| crystal | space group | system | functional | result | lab value |
|---|---|---|---|---|---|
| Ag2CdGeS2Se2 | No. 42 | - | DFT-PBEsol | lowest zone-center optical phonon frequency (negative if imaginary) 27.46 cm⁻¹ | - |
| LaPdSi | P63/mmc | - | PET-MAD-S 1.6 (machine-learned potential) | lowest zone-center optical phonon frequency (negative if imaginary) 68.76 cm⁻¹ | - |
| Al3Ni2Pt | No. 65 | in the Ni2CuAl3 lattice | DFT-PBEsol | lowest zone-center optical phonon frequency (negative if imaginary) 93.59 cm⁻¹ | - |
| Al2GaIn3N6 | No. 12 | - | DFT-PBEsol | lowest zone-center optical phonon frequency (negative if imaginary) 132.9 cm⁻¹ | - |
| Ca2CoLa4Ni3 | No. 8 | under biaxial strain of -2% in the (001) plane | PET-OMat-S (machine-learned potential) | lowest zone-center optical phonon frequency (negative if imaginary) 54.03 cm⁻¹ | - |
| ordered Ga0.25Al0.75N | No. 115 | under biaxial strain of -1% in the (100) plane | DFT-PBEsol | lowest zone-center optical phonon frequency (negative if imaginary) 182.5 cm⁻¹; orientation-averaged phonon thermal conductivity at 300 K 122.1 W/m·K; κL perpendicular to c at 300 K 146.6 W/m·K; c-axis phonon thermal conductivity κph at T = 300 K 73.05 W/m·K; directionally averaged lattice thermal conductivity at 300 K without isotope scattering 126.7 W/m·K | - |
| Hf2NZr | No. 65 | - | DFT-PBEsol | lowest zone-center optical phonon frequency (negative if imaginary) 119.8 cm⁻¹ | - |
| KS2Sc | No. 164 | - | BEEF-vdW | lowest zone-center optical phonon frequency (negative if imaginary) 91.68 cm⁻¹ | - |
| AlNaSe2 | No. 15 | under biaxial strain of +1.6% in the (001) plane | DFT-PBEsol | lowest zone-center optical phonon frequency (negative if imaginary) 64.20 cm⁻¹ | - |
| tetragonal silver indium diselenide | - | uniaxial [110] strain of -1.5% | PET-OMAD-S (machine-learned potential) | lowest zone-center optical phonon frequency (negative if imaginary) 22.11 cm⁻¹ | - |
| ZrSc2Pt3Pd3In3 | Imm2 | -2% biaxial strain in the (100) plane | DFT-PBEsol | lowest zone-center optical phonon frequency (negative if imaginary) -27.37 cm⁻¹ | - |
| AgInS4Zn2 | No. 121 | - | SevenNet-0 (machine-learned potential) | lowest zone-center optical phonon frequency (negative if imaginary) 64.13 cm⁻¹ | - |
| C4Si2TaTi5 | No. 156 | - | DFT-PBEsol | lowest zone-center optical phonon frequency (negative if imaginary) 82.12 cm⁻¹; ab-plane electron-phonon resistivity at 300 K 20.61 μΩ-cm; c-axis ρe-ph at 300 K 34.77 μΩ-cm; electron-phonon coupling strength λ 0.335; mean free path le of conduction electrons at 300 K 8.074 nm | - |
| Pd2SnY | No. 225 | P = 10 GPa | DFT-PBEsol | lowest zone-center optical phonon frequency (negative if imaginary) 89.96 cm⁻¹; electron-phonon coupling strength λ 0.907; mean free path le of conduction electrons at 300 K 2.867 nm | Pd2SnY (Fm-3m) at ambient pressure: electron–phonon coupling constant = 0.7 (polycrystal, by McMillan's formula, inverted McMillan formula from Tc and the Debye temperature) |
| PbSiSn3 | No. 160 | - | DFT (r2SCAN) | lowest zone-center optical phonon frequency (negative if imaginary) 22.10 cm⁻¹ | - |
| SnGe5Se5Te | P3m1 | at 1.5 GPa | PET-OMAD-S (machine-learned potential) | lowest zone-center optical phonon frequency (negative if imaginary) 28.23 cm⁻¹ | - |